alpha-quartz SiO2 [P3221]
functional: non-SCC DFTB (tight binding)
volume: 12 Å^3/atom
lab value: volume = 12.56 Å³/atom (diffraction)

BaSrZr2O6 [Imm2], +1.2% uniaxial strain along [001]
functional: PBE
volume: 15 Å^3/atom

LiAlSn2O6 [R3], -1.2% biaxial strain in the (0001) plane
functional: PBEsol
volume: 10 Å^3/atom

IrSi [F-43m], at 12 GPa
functional: PET-OMat-S (machine-learned potential)
volume: 18 Å^3/atom
lab value: IrSi (Pnma) at ambient pressure: volume = 13.99 Å³/atom (diffraction)

BaSrPb2O6 [P4mm]
functional: r2SCAN+rVV10
volume: 15 Å^3/atom

BAlN2 [Cm]
functional: MACE-MPA-0 (machine-learned potential)
volume: 8 Å^3/atom

pyrite-type PtP2, +1.5% biaxial strain in the (001) plane
functional: PET-OMat-S (machine-learned potential)
volume: 16 Å^3/atom
lab value: unstrained PtP2 (Pa-3): volume = 15.40 Å³/atom (diffraction)

Sn3C2Ge [P3m1], at 4 GPa
functional: PBEsol
volume: 18 Å^3/atom

Li8TiO6 [P6_3cm]
functional: r2SCAN
volume: 9 Å^3/atom

CoSi [P63/mmc], started as wurtzite
functional: PBE
volume: 15 Å^3/atom

MgCdB4H16 [Cmm2]
functional: r2SCAN+D3(BJ)
volume: 9 Å^3/atom

SnSi3Ge4 [Amm2], -2% biaxial strain in the (010) plane
functional: PBEsol
volume: 23 Å^3/atom

Mg4GeSnO8 [P3m1]
functional: PBEsol
volume: 12 Å^3/atom

Ga3AlSbPAs2 [Pm], +0.75% biaxial strain in the (001) plane
functional: GFN1-xTB (tight binding)
volume: 24 Å^3/atom

Ni4GeSi3 [Pm], -1% biaxial strain in the (001) plane
functional: PBEsol
volume: 12 Å^3/atom

Ba3Ti2O7 [Fmm2]
functional: PBEsol
volume: 14 Å^3/atom